Simulation summary

PET-OMat-S (machine-learned potential) run on BeHg₂Zn₂Te₅ (space group R3m) finished: G_Hill = 18.23 GPa, Young's modulus (Voigt–Reuss–Hill average) = 47.40 GPa, C11 = 63.48 GPa, C12 = 26.15 GPa, C13 = 24.32 GPa, C33 = 80.50 GPa
r²SCAN run on ordered Na₁.₅Li₀.₅Se (space group P4̄m2) finished: cell volume per atom = 24.0 Å3/atom
r²SCAN run on Hf₃MoC₄ (space group Pm3̄m) finished: isotropic Poisson ratio (VRH) = 0.209, polycrystalline P-wave velocity = 6.716 km/s, polycrystalline shear wave velocity = 4.073 km/s, θD^el = 587.9 K
PET-MAD-S 1.6 (machine-learned potential) run on Zr₂Ti₃VO₂ (space group Imm2) finished: cell volume per atom = 14.4 Å3/atom
PBEsol run on Ti₂Hf₅C₇ (space group R3m) (remark: doubtful) finished: total (electronic + ionic) dielectric constant = 27.4
rigid-ion Morse (force field) run on ZrGeO4 (space group I41/a), +1.6% biaxial strain in the (100) plane, other dimensions held (remark: without LO-TO splitting) finished: highest optical phonon frequency at Γ = 873 cm-1; vs expt.: unstrained ZrGeO4 (I41/a): highest zone-centre phonon = 802 cm⁻¹ (powder, Raman spectroscopy)
PBEsol run on Sn₂Y₂Cu₂As₃P (space group Cm) finished: G_Hill = 32.95 GPa, Young's modulus (Voigt–Reuss–Hill average) = 85.89 GPa, isotropic Poisson ratio (VRH) = 0.303, polycrystalline P-wave velocity = 4.401 km/s, polycrystalline shear wave velocity = 2.337 km/s, θD^el = 277.6 K
PBEsol run on Ag₄Zn₂Ga (space group Cmmm) (remark: without LO-TO splitting) finished: highest optical phonon frequency at Γ = 200 cm-1